EuPt2Si2 (P4/nmm, tetragonal); DFT (r2SCAN); volume 17.8 Å³/atom
AgAsO3 (C2/m, monoclinic); DFT (r2SCAN); volume 12.7 Å³/atom [experiment: AgAsO3 (Pca21): volume = 13.57 Å³/atom (diffraction)]
Ca4LaSbTe4 (Immm, orthorhombic); DFT (PBEsol); volume 31.8 Å³/atom
Co2O(PO4) (P4_122, tetragonal); DFT (r2SCAN); volume 10.8 Å³/atom